Simulation summary

half-Heusler YPtSb by BLYP => volume per atom 25.5 Å^3/atom; vs observed: volume = 23.05 Å³/atom (diffraction)